Computed values

According to DD-r²SCANH, Vac_Al× in Ba3AlN3 (space group P63/m, No. 176) (supercell of 42 atoms) has a calculated maximum bandgap in the neighbourhood of the Fermi energy of 1.466 eV, a calculated HOMO-LUMO gap of 1.466 eV, a net spin magnetic moment per cell of 3 Bohr magnetons and a maximum site-projected spin moment of 0.851 Bohr magnetons.

According to hybrid DFT (HSE06), In_Sc (site 2 of 2) in Sc3AlN4 (space group Pmmm, No. 47) (on 1 of 12 sublattice sites) has a calculated maximum bandgap in the neighbourhood of the Fermi energy of 1.704 eV and a calculated HOMO-LUMO gap of 1.704 eV.

At the hybrid DFT (HSE06) level, normal spinel magnesium aluminate shows a calculated maximum bandgap in the neighbourhood of the Fermi energy of 7.206 eV and a calculated HOMO-LUMO gap of 7.206 eV.

According to DD-RSH-CAM, Li_i× in CaMg6ZnO8 (space group P4/mmm, No. 123) (supercell of 32 atoms) has a calculated maximum bandgap in the neighbourhood of the Fermi energy of 4.350 eV and a calculated HOMO-LUMO gap of 0.000 eV.

At the optB88-vdW level, WMo2Te6 (space group P-6m2, No. 187) shows a calculated maximum bandgap in the neighbourhood of the Fermi energy of 0.857 eV and a calculated HOMO-LUMO gap of 0.857 eV.

At the HSE12s level, N_O (site 1 of 9) in La4LuScO9 (space group Cm, No. 8) (on 1 of 18 sublattice sites) shows a calculated maximum bandgap in the neighbourhood of the Fermi energy of 2.817 eV, a calculated HOMO-LUMO gap of 2.817 eV, a net spin magnetic moment per cell of 1 Bohr magnetons and a maximum site-projected spin moment of 0.805 Bohr magnetons.

At the hybrid DFT (HSE06) level, SrLa2ZrO6 (space group R3, No. 146) shows a calculated maximum bandgap in the neighbourhood of the Fermi energy of 5.721 eV and a calculated HOMO-LUMO gap of 5.721 eV.

At the WC level, Te_S in BaSrS2O8 (space group P-3m1, No. 164) (on 1 of 6 sublattice sites) shows a calculated maximum bandgap in the neighbourhood of the Fermi energy of 3.545 eV and a calculated HOMO-LUMO gap of 3.545 eV.

At the HISS level, Y_Bi in rhombohedral BiAlO3 (space group R3c, No. 161) (25% Y doping) shows a calculated maximum bandgap in the neighbourhood of the Fermi energy of 5.050 eV and a calculated HOMO-LUMO gap of 5.050 eV.

According to HSE06+D3(BJ), Hf3TiSSe7 (space group P3m1, No. 156) has a calculated maximum bandgap in the neighbourhood of the Fermi energy of 0.673 eV and a calculated HOMO-LUMO gap of 0.673 eV.

According to DD-RSH-CAM, a neutral Se vacancy (site 1 of 2) in Zn3SSeTe (space group Pm) (24-atom cell) has a calculated maximum bandgap in the neighbourhood of the Fermi energy of 1.958 eV and a calculated HOMO-LUMO gap of 1.958 eV.

According to hybrid DFT (HSE06), P_O (4-fold site) in fergusonite lutetium niobate (space group C2/c, No. 15) (6.25% P doping) has a calculated maximum bandgap in the neighbourhood of the Fermi energy of 1.743 eV, a calculated HOMO-LUMO gap of 1.743 eV, a net spin magnetic moment per cell of 1 Bohr magnetons and a maximum site-projected spin moment of 0.459 Bohr magnetons.

According to DD-r²SCANH, Au_Mg in Mg2ZrO4 (space group I41/amd, No. 141) (on 1 of 8 sublattice sites) (remark: doubtful) has a calculated maximum bandgap in the neighbourhood of the Fermi energy of 3.207 eV.

According to hybrid DFT (HSE06), B_Si in SiO2 (silica) (space group Im-3m, No. 229) (on 1 of 8 sublattice sites) has a calculated maximum bandgap in the neighbourhood of the Fermi energy of 5.983 eV, a calculated HOMO-LUMO gap of 1.011 eV, a net spin magnetic moment per cell of 1 Bohr magnetons and a maximum site-projected spin moment of 0.199 Bohr magnetons. As measured, undoped SiO2 (phase not stated) has a band gap of 9.1 eV (298 K).

At the HISS level, Ge7Si (space group Pm, No. 6) shows a calculated maximum bandgap in the neighbourhood of the Fermi energy of 0.823 eV and a calculated HOMO-LUMO gap of 0.823 eV.

At the hybrid DFT (HSE06) level, Sb_Cd (site 2 of 2) in Cd3HgTe4 (space group I-42m, No. 121) (on 1 of 15 sublattice sites) shows a calculated maximum bandgap in the neighbourhood of the Fermi energy of 1.074 eV and a calculated HOMO-LUMO gap of 0.000 eV. Experiment gives Cd0.75Hg0.25Te (alloy, F-43m) an optical gap of 1.03 eV (film, electrodeposited, annealed at 300 C, optical absorption).

At the hybrid DFT (HSE06) level, S_O (2-fold site) in CaIn2As2O7 (space group R32, No. 155) (14.3% S doping) shows a calculated maximum bandgap in the neighbourhood of the Fermi energy of 3.035 eV and a calculated HOMO-LUMO gap of 3.035 eV.

At the DFT (r2SCAN) level, SnGe3SeTe3 (space group Cm, No. 8) shows a calculated maximum bandgap in the neighbourhood of the Fermi energy of 0.314 eV and a calculated HOMO-LUMO gap of 0.314 eV.

At the hybrid DFT (HSE06) level, BaNiO2 (space group Cmcm, No. 63) shows a calculated maximum bandgap in the neighbourhood of the Fermi energy of 2.787 eV and a calculated HOMO-LUMO gap of 2.787 eV.

According to r²SCANh, In_Nb× in InNbO4 (indium niobate) (space group Pnc2, No. 30) (supercell of 24 atoms) has a calculated maximum bandgap in the neighbourhood of the Fermi energy of 3.084 eV, a calculated HOMO-LUMO gap of 1.317 eV, a net spin magnetic moment per cell of 2 Bohr magnetons and a maximum site-projected spin moment of 0.792 Bohr magnetons.

At the hybrid DFT (HSE06) level, Ca2SnTe3 (space group Immm, No. 71) shows a calculated maximum bandgap in the neighbourhood of the Fermi energy of 1.535 eV and a calculated HOMO-LUMO gap of 1.535 eV.

According to hybrid DFT (HSE06), Br_Te (site 2 of 4) in Cd5ZnSe2Te4 (space group P3m1, No. 156) (on 1 of 16 sublattice sites) has a calculated maximum bandgap in the neighbourhood of the Fermi energy of 0.857 eV and a calculated HOMO-LUMO gap of 0.000 eV.

According to GFN1-xTB (tight binding), Ge9Si7 (space group Cm, No. 8) has a calculated maximum bandgap in the neighbourhood of the Fermi energy of 0.278 eV and a calculated HOMO-LUMO gap of 0.278 eV.

At the DFT (LDA) level, glaserite-type K3NaMo2O8 (space group P-3m1, No. 164) shows a calculated maximum bandgap in the neighbourhood of the Fermi energy of 4.590 eV and a calculated HOMO-LUMO gap of 4.590 eV.

According to DFT (LDA), Sc_W in WAlO4 (space group C2/m, No. 12) (on 1 of 6 sublattice sites) has a calculated maximum bandgap in the neighbourhood of the Fermi energy of 0.518 eV and a calculated HOMO-LUMO gap of 0.182 eV.

At the hybrid DFT (HSE06) level, RbLi2SbBr6 (space group R-3, No. 148) shows a calculated maximum bandgap in the neighbourhood of the Fermi energy of 3.709 eV and a calculated HOMO-LUMO gap of 3.709 eV.

According to AM05, W_Sn in columbite-type tin dioxide (on 1 of 8 sublattice sites) (remark: doubtful: the moment doesn't fit the electron count, so bands are partly filled on this k-mesh) has a calculated maximum bandgap in the neighbourhood of the Fermi energy of 1.747 eV and a calculated HOMO-LUMO gap of 0.000 eV. In the lab, SnO2 (Pbcn) shows a band gap of 3.74 eV (film, optical transmission).

At the optPBE-vdW level, Nb_In in InGaZnO4 (IGZO) (space group R3m, No. 160) (on 1 of 4 sublattice sites) (remark: doubtful: the moment doesn't fit the electron count, so bands are partly filled on this k-mesh) shows a calculated maximum bandgap in the neighbourhood of the Fermi energy of 1.222 eV and a calculated HOMO-LUMO gap of 0.000 eV. Experiment gives undoped InGaZnO4 (R-3m) a band gap of 3.5 eV (single crystal).

At the hybrid DFT (HSE06) level, In substituting for Hg in Cd2HgS3 (space group P1) (1 in 6) shows a calculated maximum bandgap in the neighbourhood of the Fermi energy of 1.389 eV and a calculated HOMO-LUMO gap of 0.000 eV.

At the PBEsol+U level, Y_Ti in baddeleyite-type titanium dioxide (12.5% Y doping) shows a calculated maximum bandgap in the neighbourhood of the Fermi energy of 2.878 eV and a calculated HOMO-LUMO gap of 0.000 eV. When undoped TiO2 (phase not stated) is measured, the band gap is 3.0 eV (bulk).

At the RS-DDH level, tetragonal zircon bismuth vanadate shows a calculated maximum bandgap in the neighbourhood of the Fermi energy of 4.027 eV and a calculated HOMO-LUMO gap of 4.027 eV.

According to CAM-B3LYP, Y_Sc× (site 1 of 3) in YScN2 (space group C2, No. 5) (supercell of 36 atoms) has a calculated maximum bandgap in the neighbourhood of the Fermi energy of 3.790 eV and a calculated HOMO-LUMO gap of 3.790 eV.